{"formula": "Ti2N2BrI", "sg": "Pmm2", "xc": "HSE06+D3(BJ)", "volume [Å³/atom]": 18.5}
{"formula": "TiMnIrCu", "sg": "P4_2/mmc", "xc": "PET-OMat-S (machine-learned potential)", "volume [Å³/atom]": 13.5}
{"formula": "NbV2CrN4", "sg": "Cmmm", "xc": "r²SCAN", "remark": "doubtful", "volume [Å³/atom]": 9.6}
{"formula": "InGaAl10N10As2", "sg": "P1", "case": "+3% [100] uniaxial strain", "xc": "MACE-MPA-0 (machine-learned potential)", "volume [Å³/atom]": 12.9}
{"formula": "C10H4F2O2Se", "sg": "Pnma", "xc": "r2SCAN+D3(BJ)", "volume [Å³/atom]": 11.4}
{"formula": "Lu3NiGa2Ge3", "sg": "P-62m", "xc": "r²SCAN", "volume [Å³/atom]": 18.4}
{"formula": "C2Cl2FNS", "sg": "P212121", "case": "+2.4% biaxial strain in the (001) plane", "observed": "unstrained C2Cl2FNS (P212121): volume = 20.56 Å³/atom (193 K, diffraction)", "xc": "r2SCAN+rVV10", "volume [Å³/atom]": 19.7}
{"formula": "YZrNO2", "sg": "I212121", "xc": "r²SCAN", "volume [Å³/atom]": 13.3}
{"formula": "RuCo3Al4", "sg": "P4/mmm", "xc": "MACE-MPA-0 (machine-learned potential)", "volume [Å³/atom]": 12.1}
{"formula": "CdHgZn6Te8", "sg": "Cm", "xc": "r²SCAN", "volume [Å³/atom]": 30.2}
{"formula": "YZnPb", "sg": "P6_3/mmc", "case": "(11-20)-plane biaxial strain: -0.75%", "xc": "r²SCAN", "volume [Å³/atom]": 23.9}
{"formula": "HfTiNbGa", "sg": "P4mm", "xc": "HSE06", "volume [Å³/atom]": 18.0}
{"formula": "Sn2ZnSSe2", "sg": "Cmc2_1", "xc": "PBEsol", "volume [Å³/atom]": 25.3}
{"formula": "Ta3SiC", "sg": "Cmcm", "xc": "PET-OMAD-S (machine-learned potential)", "volume [Å³/atom]": 14.0}
{"formula": "SnNi3S4", "sg": "P-43m", "xc": "LDA", "volume [Å³/atom]": 15.7}
{"formula": "C10H8As3O6Ta", "sg": "C2", "xc": "r2SCAN+D3(BJ)", "volume [Å³/atom]": 13.4}
{"formula": "Y3Sc2SiTe5", "sg": "C2/m", "case": "(010)-plane biaxial strain: +0.8%", "xc": "r2SCAN+D3(BJ)", "volume [Å³/atom]": 29.5}
{"formula": "C3Se8", "sg": "P-1", "case": "at p = 1 GPa", "xc": "HSE06+D3", "volume [Å³/atom]": 23.1}
{"formula": "Hf5C4O", "sg": "R-3m", "xc": "HSE06", "volume [Å³/atom]": 12.4}
{"formula": "Ag2CdGeTe4", "sg": "I-42m", "case": "-4.5% [100] uniaxial strain", "xc": "PBEsol", "volume [Å³/atom]": 31.0}
{"formula": "SiBi4Te7", "sg": "P-3m1", "case": "at p = 8 GPa", "xc": "r2SCAN+rVV10", "volume [Å³/atom]": 28.6}
{"formula": "Ni2AuCuSn4", "sg": "P-3m1", "xc": "PET-OMat-S (machine-learned potential)", "volume [Å³/atom]": 19.2}
{"formula": "SbN9", "sg": "R-3", "xc": "HSE06+D3", "volume [Å³/atom]": 15.1}
{"formula": "VSe", "sg": "Pnma", "observed": "VSe (P63/mmc): volume = 16.59 Å³/atom (diffraction)", "xc": "r²SCAN", "volume [Å³/atom]": 15.9}